Calculated properties

Calculations on Cs6OCl4 (#167) (-1% biaxial strain in the (0001) plane) with HSE06 yield a calculated bandgap energy of 3.12 eV.
With r2SCAN+D3(BJ), we obtain for TaWS2Te2 (#8) (+3% uniaxial strain along [010]) a calculated bandgap energy of 0.00 eV.
With HSE06@PBE, we obtain for SrPbF4 (#166) (+2% biaxial strain in the (0001) plane, other dimensions held) a calculated bandgap energy of 6.05 eV.
With LDA, we obtain for γ''-iron mononitride (+1.5% biaxial strain in the (001) plane) a calculated bandgap energy of 0.00 eV.
Calculations on Ge5Si9 (#5) (+1.6% biaxial strain in the (001) plane, other dimensions held) with PW91 yield a calculated bandgap energy of 0.50 eV.
Calculations on ZrGe2Si3N8 (#5) with PBE0@PBE yield a calculated bandgap energy of 4.03 eV.
With PW91, we obtain for Li2MgMn3O8 (#166) a calculated bandgap energy of 0.98 eV.
With PW91, we obtain for gamma-Ge3N4 (Fd-3m) (+3% uniaxial strain along [001], other dimensions held) a calculated bandgap energy of 1.68 eV.
Calculations on InScO3 (#155) with HSEsol yield a calculated bandgap energy of 4.39 eV.
Calculations on NbMoReWS8 (#25) (-2% biaxial strain in the (010) plane) with LDA yield a calculated bandgap energy of 0.00 eV.
Calculations on HfZr3O8 (P-42m) (-3% biaxial strain in the (110) plane) with GW (G0W0 from PBEsol) yield a calculated bandgap energy of 5.58 eV.
Calculations on Ga4Al2P3As3 (#8) (+2% uniaxial strain along [010]) with HSE06@PBE yield a calculated bandgap energy of 1.53 eV.
Calculations on In4AlGaAs4Sb2 (P3m1) (-0.8% uniaxial strain along [1-100]) with PBEsol yield a calculated bandgap energy of 0.00 eV.
With r2SCAN, we obtain for ordered Ge0.375Si0.625 (#25) a calculated bandgap energy of 0.61 eV.
Calculations on Sr6GeN2S (#123) with r2SCAN0 yield a calculated bandgap energy of 1.45 eV.
Calculations on ZrSi2O6 (#5) (-2% uniaxial strain along [100]) with PBE yield a calculated bandgap energy of 5.19 eV.
Calculations on cubic perovskite cesium lead bromide with HSE06 yield a calculated bandgap energy of 2.49 eV.
Calculations on Co2ZrSi6 (#164) with PBE yield a calculated bandgap energy of 0.00 eV.
With revPBE, we obtain for Cd2Pb3Se2Te3 (Cm) (remark: doubtful: it relaxed to a cell whose proportions differ from the given one's by over 8%) a calculated bandgap energy of 1.30 eV.
With PBE, we obtain for NbHf7Si8 (Pmmm) a calculated bandgap energy of 0.00 eV.
With LDA, we obtain for Nb3MoCo8 (#115) (at 6 GPa) a calculated bandgap energy of 0.00 eV.
With PBE0@PBE, we obtain for monoclinic zirconia a calculated bandgap energy of 6.34 eV. Measurements on it find a band gap of 5.5 eV.
With GW (G0W0 from LDA), we obtain for BaBrI (#156) a calculated bandgap energy of 5.72 eV. In experiments on BaBrI (Pnma), the band gap is 5.58 eV (measured exciton peak).
With LDA, we obtain for GeSb2S2Te2 (#8) (at 1 GPa) a calculated bandgap energy of 0.00 eV.
Calculations on beta-PtI2 (P21/c) with PBE0@PBE yield a calculated bandgap energy of 2.43 eV.
Calculations on Sb2Se3 (C2/m) with HSE06 (remark: doubtful: the step to a band edge, which was taken from another method's bands, may not hold here) yield a calculated bandgap energy of 0.54 eV. When Sb2Se3 (phase not stated) is measured, the band gap is 1.2 eV (direct, approximate).
With r2SCAN, we obtain for Sn7Ge2Si7 (P3m1) a calculated bandgap energy of 0.00 eV.
With PBEsol, we obtain for Mo2Zr2TiN5 (#166) a calculated bandgap energy of 0.00 eV.
With LDA (VWN), we obtain for Ni4AgPdSn2 (#160) a calculated bandgap energy of 0.00 eV.
Calculations on ordered Ge0.625Si0.375 (#156) (+3.6% uniaxial strain along [1-100]) with r2SCAN (remark: doubtful: the gap is so narrow that the bands may be crossed or inverted) yield a calculated bandgap energy of 0.10 eV.
Calculations on a free-standing 2D crystal of BiScSeTe2 with HSEsol (remark: doubtful: the k-points may have missed a band edge, or a crossing of bands) yield a calculated bandgap energy of 1.25 eV.
With PBE, we obtain for SnReSe4 (#156) (at 0.5 GPa) a calculated bandgap energy of 0.00 eV.